According to r²SCAN with independent particles and HSE06's gap, at long wavelengths, AgIn3Sb2Te2 (P-4m2, #115) has an IPA birefringence Δn(0) in the static limit of 0.018 and an independent-particle refractive index in the long-wavelength limit of 3.33.
At the r2SCAN level, HgCd2S3 (Cc) shows a ΔEf of -0.60 eV per atom.
According to optB86b-vdW, ZrNI (zirconium nitride iodide) (R-3m, #166) has a density of 6.12 g/cm3 and a decomposition energy ΔEd (compound minus competing phases) of -116 meV per atom. As measured, ZrNI (FeOCl type, Pmmn) has a density of 5.31 g/cm³ (X-ray density, X-ray powder diffraction).
At the r²SCAN+rVV10 level, CaGa2Te4 (Cccm) shows a ΔEf of -0.80 eV per atom.
According to TASK, Au2Se3 (gold(III) selenide) (Fdd2, #43) has a calculated Eg of 1.31 eV.
At the r²SCAN with the gap of VASP's r²SCAN+rVV10, with independent particles level, intermetallic Ca2Bi (I4/mmm, #139) (gap: own) shows a film thickness required to reach an optical density of 3 at 193 nm of 62 nm, a film RI at 193 nm of 1.03 and an extinction coefficient k of the film at 193 nm of 1.82.
According to r²SCAN+rVV10, Hg2CdTe2S (Imm2) has a volume of 31.3 Å3/atom.
At the r²SCAN+rVV10 level, Li2SnSeS2 (Cmc2_1, #36) shows a maximum directional lattice thermal conductivity at 300 K from the Boltzmann transport equation with r2SCAN of 6.89 W/mK.
At the r²SCAN, quasi-harmonic to first order level, calcium zinc nitride (CaZn2N2) (P-3m1, #164) shows a mean linear thermal expansion coefficient at 300 K from r2SCAN of 11.7 ppm/°C, a linear thermal expansivity α averaged from 300 K to 1000 K using the r2SCAN meta-GGA of 13.1 ppm/°C, a r2SCAN-calculated mean Grüneisen constant at 300 K of 1.63, an isochoric temperature derivative of pressure at 300 K from r2SCAN of 4.57 MPa/K, a linear thermal expansion coefficient along the a axis at 300 K (r2SCAN) of 8.9 ppm/°C and an axial thermal expansivity along b at T = 300 K from r²SCAN of 8.9 ppm/°C.
According to r2SCAN, YSbSe3 (R3m, #160) has a ΔEf of -1.19 eV per atom.
According to r²SCAN+rVV10, cubic Laves phase HfW2 has a ΔEf of -0.16 eV per atom.
At the r²SCAN+U level, TlCrTeO6 (P-31c, #163) shows a bulk modulus B0 of 152 GPa.
According to r2SCAN, lanthanum thorium selenide (La2ThSe5) (Pnma, #62) has a bulk modulus B0 of 62 GPa.
According to r2SCAN, intermetallic Ti5Os (Cmmm, #65) has a ΔEf of -0.27 eV per atom.
According to r2SCAN, titanium gallium antimonide (Ti6GaSb) (Amm2, #38) has a bulk modulus B0 of 121 GPa.
At the HSE06 level, Ca2OSe (Pmmn) shows a volume of 20.5 Å3/atom.
At the r2SCAN level, chalcopyrite CaGeN2 shows a volume of 13.2 Å3/atom.
According to r2SCAN, Hf4Os3Ir (Im-3m) (remark: the magnetic order is undecided) has a magnetic moment of 0.01 Bohr magnetons per atom.
At the r²SCAN+rVV10 level, rhodium indium sulfide (Rh3In2S2) (R-3m, #166) shows a density of 8.12 g/cm3, a decomposition energy ΔEd (compound minus competing phases) of -30 meV per atom, a cohesive energy Ec of 4.73 eV per atom and an electronic density of states at the Fermi level N(EF) of 0.45 per eV per atom.
According to Boltzmann equation in the hybrid HSE06, MgAlCrO4 spinel (Imma, #74) has a relative coherence contribution to the lattice thermal conductivity at 300 K (BTE, HSE06) of 1.07 % and a mean frequency-normalised phonon linewidth at 300 K from HSE06 Boltzmann transport of 0.57 %.
According to HSE06, strontium dysprosium molybdenum oxide (Sr2DyMoO6) (P2_1/c, #14) (remark: 4f moments left out; the magnetic order is undecided) has a maximum atomic magnetic moment μ_max of 0.51 μ_B, a magnetisation μ0M of 0.08 T and an energy gain of the FM state over the most stable alternative spin configuration of 0.0 meV per magnetic atom.
At the r²SCAN+U level, Magnéli phase V7O13 shows a bulk modulus B0 of 208 GPa.
At the r2SCAN level, a (151)-oriented surface of erbium nickel aluminum germanide (Er5Ni3Al3Ge4) (Pmmn, #59) (without spin polarization) shows a surface energy σ of 1.49 J/m^2.
According to a Pourbaix diagram (r²SCAN, with tabulated energies of ions and oxides), potassium barium niobium oxide (KBa2Nb3O9) (P-3m1, #164) (pH: 7) has a ΔG_pbx (pH 7, 1.23 V) of 0.29 eV per atom, a fraction of non-O, non-H atoms dissolved or released as gas at pH 7 and 1.23 V of 50 % and a volume of O-bearing solid corrosion products normalized to the volume of material consumed (pH 7, 1.23 V) of 0.6.